Computed values

With r2SCAN+rVV10, we obtain for a substitutional Sn impurity at the Mg site (SnMg) in chalcopyrite magnesium silicon arsenide (1 in 10) a calculated maximum gap around the Fermi energy of 0.940 eV and a calculated occupied-unoccupied gap of 0.000 eV. Measurements on undoped MgSiAs2 (I-42d) find an optical gap of 1.83 eV (at an unstated temperature).
With PET-MAD-S 1.6 (machine-learned potential), we obtain for a substitutional Li impurity at the Ga site (LiGa) in tetragonal CaGaZn3 (I4mm) (1 in 5) an energy of substitution of 0.9 eV.
Calculations on monoclinic S6Se2SnWZr2 (Cm) with DFT (LDA) yield an electronic DOS in a window of about ±0.4 eV centered on the Fermi energy of 0.362 states/eV per atom.
With DFT (LDA), we obtain for the neutral H interstitial (H_i) in monoclinic ScZr4 (C2/m) (30-atom cell, Sc-rich) (remark: doubtful: it includes the strain energy of another functional's geometry) a defect formation energy of -1.0 eV.
With DFT-HSE06, we obtain for tetragonal Cu2La2Mg(101) surface (P4/mbm) (3.5 Å film) an electronic DOS in a window of about ±0.2 eV centered on the Fermi energy of 0.870 states/eV per atom.
With rSCAN, we obtain for monoclinic Hf3Si8Zr (Cm) an electronic DOS in a window of about ±0.4 eV centered on the Fermi energy of 0.270 states/eV per atom.
With DFT-HSE06, we obtain for monoclinic La2SiZn(010) surface (P21/m) (10.3 Å film) an electronic DOS in a window of about ±0.2 eV centered on the Fermi energy of 0.724 states/eV per atom.
Calculations on the (0001) surface of Fe4Co3 (R-3m) (11.3 Å film) with DFT-HSE06 (remark: doubtful: it includes the strain energy of another functional's geometry) yield a surface formation energy of 2.4 J m⁻².